Calculated properties

Within r2SCAN, Cd3S2Te (P3m1) (-3% biaxial strain in the (0001) plane) is found to have an atomic volume of 27.5 Å³/atom.

Within MACE-MPA-0 (machine-learned potential), La2Si3N4O3 (P-421m) is found to have an atomic volume of 13.1 Å³/atom.

Within GFN1-xTB (tight binding), ordered W0.5Mo0.5S2 (P-6m2, #187) (ε_biax = +2.4% in the (0001) plane) (remark: doubtful: it relaxed to a cell whose proportions differ from the given one's by over 8%) is found to have an atomic volume of 18.0 Å³/atom.

ordered Si0.5Ge0.5 (P3m1, #156) was studied in PBE, where its atomic volume equals 21.9 Å³/atom.

NbZr2TiO8 (I-4, #82) was studied in SevenNet-0 (machine-learned potential), where its atomic volume equals 11.4 Å³/atom.

Within PET-OMat-S (machine-learned potential), TiTaC2 (R-3m) (+3% biaxial strain in the (0001) plane) is found to have an atomic volume of 11.2 Å³/atom.

Within PBE+U, Y3BiMn4O14 (R-3m, #166) is found to have an atomic volume of 11.7 Å³/atom.

Within PBE, Ge7Si (P3m1) (-0.5% biaxial strain in the (0001) plane) is found to have an atomic volume of 23.3 Å³/atom.

Within PET-OMAD-S (machine-learned potential), GeSb2Se2Te2 (Pmm2, #25) is found to have an atomic volume of 28.8 Å³/atom.

Experiment gives unstrained K2SnCl6 (P4/mnc) a volume of 27.61 Å³/atom (diffraction). tetragonal K2SnCl6 (P4/mnc) (+3.6% biaxial strain in the (001) plane) was studied in PBE, where its atomic volume equals 31.6 Å³/atom.

Within SevenNet-l3i5+D3(BJ) (machine-learned potential), LuSi2NbO8 (I-4m2, #119) (ε_biax = +3% in the (001) plane) is found to have an atomic volume of 11.4 Å³/atom.

ordered Sc0.75Al0.25N (R-3m, #166) was studied in PBE, where its atomic volume equals 10.8 Å³/atom.

Within GFN1-xTB (tight binding), ordered In0.25Ga0.75P (Cm, #8) is found to have an atomic volume of 23.1 Å³/atom.

Within vdW-DF-cx, ordered Ga0.25Sc0.75N (P-6m2, #187) is found to have an atomic volume of 12.8 Å³/atom.

Within PET-OMAD-S (machine-learned potential), ordered Na0.5Li2.5P (P3m1, #156) (ε_biax = -2% in the (0001) plane) is found to have an atomic volume of 15.4 Å³/atom.

Ca3ZnF8 (Cmmm, #65) (ε_biax = -1.2% in the (100) plane) was studied in MACE-MPA-0 (machine-learned potential), where its atomic volume equals 15.1 Å³/atom.

In the lab, CuInSe2 (I-42d) shows a volume of 24.24 Å³/atom (diffraction). CuAu-type copper indium diselenide was studied in SevenNet-l3i5 (machine-learned potential), where its atomic volume equals 25.4 Å³/atom.

Within PBE, PdHfO3 (R-3, #148) is found to have an atomic volume of 12.9 Å³/atom.

B2 IrAl (pressurized to 6 GPa) was studied in vdW-DF-C09, where its atomic volume equals 13.2 Å³/atom.

When Ag2S (P21/c) is measured, the volume is 18.93 Å³/atom (diffraction). Within MACE-MPA-0+D3(BJ) (machine-learned potential), Ag2S (Cmcm) (started as P21/c) (remark: doubtful: it relaxed to a cell whose proportions differ from the given one's by over 8%) is found to have an atomic volume of 19.1 Å³/atom.

Within PBE, B4NP3 (R3m, #160) is found to have an atomic volume of 10.4 Å³/atom.

Within PBEsol, Cd2SSe (R3m) is found to have an atomic volume of 26.5 Å³/atom.

Within PET-OMat-S (machine-learned potential), YCd2Si2 (P-3m1, #164) is found to have an atomic volume of 22.5 Å³/atom.

When unstrained MoS2 (R3m) is measured, the volume is 17.68 Å³/atom (diffraction). rhombohedral molybdenum disulphide (+2.4% axial strain in the [11-20] direction) was studied in PET-OMat-S+D3(BJ) (machine-learned potential), where its atomic volume equals 17.7 Å³/atom.